Simulation summary

At the GGA-PBEsol level, ZnHgMg2O4 [P4/mmm, #123] shows a density of states N(E) averaged over approximately EF ± 0.2 eV of 0.100 states/eV per atom.
Experimentally, unstrained HfB2 (P6/mmm) has a Young's modulus of 581 GPa (polycrystal, 97.2% dense, micro-indentation at 3 N). Experimentally, unstrained HfB2 (hexagonal, P6/mmm) has a shear modulus of 236 GPa (average shear modulus). At the r²SCAN level, HfB2 [P6/mmm, #191] (at the lattice parameters of TiB2) shows a density of states N(E) averaged over approximately EF ± 0.2 eV of 0.089 states/eV per atom, a Voigt–Reuss–Hill shear modulus of 364.0 GPa, an aggregate Young's modulus Y (VRH) of 858.2 GPa, an elastic stiffness constant C11 of 909.7 GPa, an elastic stiffness constant C12 of 147.8 GPa and an elastic stiffness constant C13 of 282.8 GPa.
According to revPBE, ScAg2In [Fm-3m] has a density of states N(E) averaged over approximately EF ± 0.2 eV of 0.409 states/eV per atom and an average Fermi velocity of 6.074 10⁵ m/s.
At the DFT-LDA level, Pd6FeMn [P4/mmm, #123] shows a density of states N(E) averaged over approximately EF ± 0.2 eV of 0.730 states/eV per atom, a degree of spin polarisation around EF of -10.53 % and a largest single-site spin moment (m_max) of 3.905 Bohr magnetons.
At the PBE+D3+SOC level, half-Heusler SnAuMg (-1.2% uniaxial strain parallel to [110]) shows a density of states N(E) averaged over approximately EF ± 0.2 eV of 0.335 states/eV per atom and an average Fermi velocity of 9.429 10⁵ m/s.
At the GGA-PBEsol level, Zr4HfC2N3 [R-3m, #166] shows a density of states N(E) averaged over approximately EF ± 0.2 eV of 0.247 states/eV per atom.
According to revPBE, ZnPdSr2Si6 [Cm, #8] (under 5 GPa) has a density of states N(E) averaged over approximately EF ± 0.2 eV of 0.233 states/eV per atom.
At the r²SCAN level, AlGaNAs [Pmm2, #25] (at the lattice parameters of GaAlNSb) shows a density of states N(E) averaged over approximately EF ± 0.2 eV of 0.228 states/eV per atom and an average Fermi velocity of 8.241 10⁵ m/s.
According to GGA-PBEsol, Sn2CuAg5 [Pm, #6] (+1% uniaxial strain parallel to [001]) has a density of states N(E) averaged over approximately EF ± 0.2 eV of 0.260 states/eV per atom.
At the GGA-PBE level, Zr2SeTe3 [P3m1] (+3% shear strain between [11-20] and [0001]) shows a density of states N(E) averaged over approximately EF ± 0.2 eV of 0.297 states/eV per atom.
According to WC, rocksalt YS [Fm-3m, #225] (under 6 GPa) has a density of states N(E) averaged over approximately EF ± 0.2 eV of 0.413 states/eV per atom and an average Fermi velocity of 9.481 10⁵ m/s.
According to r²SCAN, NaCl-type YSb has a density of states N(E) averaged over approximately EF ± 0.2 eV of 0.110 states/eV per atom, a Voigt–Reuss–Hill shear modulus of 39.78 GPa, an aggregate Young's modulus Y (VRH) of 98.76 GPa, an elastic stiffness constant C11 of 151.5 GPa, an elastic stiffness constant C12 of 19.69 GPa and an elastic stiffness constant C44 of 28.03 GPa.
At the r²SCAN level, RuZrC [P-62m, #189] (-2.4% biaxial strain parallel to (11-20)) shows a density of states N(E) averaged over approximately EF ± 0.2 eV of 0.480 states/eV per atom.
According to DFT-LDA, GeSn [Fm-3m] has a density of states N(E) averaged over approximately EF ± 0.2 eV of 0.514 states/eV per atom, an average Fermi velocity of 13.48 10⁵ m/s, a Voigt–Reuss–Hill shear modulus of 22.72 GPa, an aggregate Young's modulus Y (VRH) of 61.55 GPa, an elastic stiffness constant C11 of 156.3 GPa and an elastic stiffness constant C12 of 27.73 GPa.
At the SCAN level, WHfO4 [P4/mmm, #123] (-1.5% uniaxial strain parallel to [001]) shows a density of states N(E) averaged over approximately EF ± 0.2 eV of 0.545 states/eV per atom.
According to WC, a two-dimensional crystal of NbZrHfSe6 (remark: doubtful) has a density of states N(E) averaged over approximately EF ± 0.2 eV of 0.500 states/eV per atom.
According to GGA-PBEsol, NaIn [Fd-3m] has a density of states N(E) averaged over approximately EF ± 0.2 eV of 0.257 states/eV per atom and an average Fermi velocity of 7.422 10⁵ m/s.
At the GGA-PBE level, Ga2NiPt [P4/mmm, #123] (-1.2% biaxial strain parallel to (001)) shows a density of states N(E) averaged over approximately EF ± 0.2 eV of 0.452 states/eV per atom.
At the PBE+D3(BJ) level, SnMgSb2 [R3m, #160] (remark: doubtful) shows a density of states N(E) averaged over approximately EF ± 0.2 eV of 0.141 states/eV per atom.
Experimentally, unstrained MnFeAs (tetragonal, P4/nmm) has an ordered moment of 3.6 μB (for Mn, 290 K). According to GGA-PBEsol, MnFeAs [P-62m] (-1% biaxial strain in the (0001) plane) has a density of states N(E) averaged over approximately EF ± 0.2 eV of 0.535 states/eV per atom, a degree of spin polarisation around EF of -63.15 % and a largest single-site spin moment (m_max) of 2.965 Bohr magnetons.
According to PBE+D3(BJ), LiAgB2 [P-6m2] (at 6 GPa) has a density of states N(E) averaged over approximately EF ± 0.2 eV of 0.145 states/eV per atom.
According to DFT-LDA, MoTi2Hf2N5 [R3m, #160] has a density of states N(E) averaged over approximately EF ± 0.2 eV of 0.398 states/eV per atom.
At the DFT-LDA level, InNiLi2 [F-43m, #216] (-1.2% biaxial strain parallel to (111)) shows a density of states N(E) averaged over approximately EF ± 0.2 eV of 0.440 states/eV per atom, an average Fermi velocity of 7.058 10⁵ m/s, an E_strained − E_unstrained of 1.934 meV per atom and a mean in-plane stress (negative in compression) of -1.974 GPa.
According to rev-vdW-DF2, HgI [Pm-3m, #221] has a density of states N(E) averaged over approximately EF ± 0.2 eV of 0.335 states/eV per atom, an average Fermi velocity of 8.508 10⁵ m/s and a ΔE (vs. I4/mmm phase) of 218.3 meV per atom.